AlPS2Se2 (space group P-4) / PBE+D3(BJ) / atomic volume 25 Å³ per atom
Mg4SSe2Te (space group I-42m) / DFT (PBE) / atomic volume 28 Å³ per atom
Pb3CdSe2S2 (space group R3m), 2/2 superlattice / DFT (PBE) / atomic volume 27 Å³ per atom
InGaAl2P4 (space group Pm), 3 + 3 superlattice / PET-MAD-S 1.6+D3(BJ) (machine-learned potential) / atomic volume 21 Å³ per atom
ordered Hf0.5Zr0.5WN2 (space group P-3m1), 2/2 superlattice / SevenNet-0 (machine-learned potential) / atomic volume 11 Å³ per atom
Hf2N (space group P4_2/mnm) / MACE-MPA-0 (machine-learned potential) / atomic volume 16 Å³ per atom
Ag2In5Sn (space group P4mm) / PET-MAD-S 1.6 (machine-learned potential) / atomic volume 23 Å³ per atom
hexagonal close-packed Li / MEAM (force field) / atomic volume 21 Å³ per atom; vs experiment: volume 21.34 Å³/atom (78 K, diffraction)
half-Heusler LaPtBi (space group F-43m) / DFT (PBE) / atomic volume 28 Å³ per atom
MnNi3Al2Zn2 (space group P4mm), 2 + 2 superlattice / DFT (PBEsol) / atomic volume 12 Å³ per atom
ordered Hf0.5Zr0.5C (space group P-6m2) / DFT (PBE) / atomic volume 13 Å³ per atom
IrNi2Cu3 (space group P3m1) / DFT (PBE) / atomic volume 12 Å³ per atom
Ga2InN3 (space group P3m1) / SevenNet-l3i5+D3(BJ) (machine-learned potential) / atomic volume 13 Å³ per atom
Ni6GaGe (space group P4/mmm), 1/1 superlattice / CHGNet 0.3.0 (machine-learned potential) / atomic volume 11 Å³ per atom
Ti4Ag2LiCu (space group P4mm), 2/2 superlattice / r2SCAN+D3(BJ) / atomic volume 16 Å³ per atom
ordered Ga0.5Al0.5As0.5P0.5 (space group Pmm2), 1/1 superlattice / GFN1-xTB (tight binding) / atomic volume 22 Å³ per atom
In2GaAlAs4 (space group Cm) / PET-OMat-S (machine-learned potential) / atomic volume 27 Å³ per atom
ordered PdGe0.5Si0.5 (space group Pmc2_1) / DFT (PBE) / atomic volume 16 Å³ per atom
Zr2TaNbC2N2 (space group Pm), 1 + 1 superlattice / PET-OMat-S (machine-learned potential) / atomic volume 12 Å³ per atom
Pb4GeCSn2 (space group P-4m2), 3/3 superlattice / PET-OMAD-S (machine-learned potential) / atomic volume 31 Å³ per atom
LaYCF (space group P3m1), 3 + 3 superlattice / optB88-vdW / atomic volume 18 Å³ per atom
Al3Ga3P4As2 (space group Cm), 2/2 superlattice / DFT (PBEsol) / atomic volume 21 Å³ per atom
ordered Nb2Al0.5Ga0.5C (space group P-6m2), 3/3 superlattice / DFT (PBE) / atomic volume 15 Å³ per atom
tetragonal WSi2 / DFT (PBEsol) / atomic volume 13 Å³ per atom; vs experiment: volume 13.48 Å³/atom (diffraction)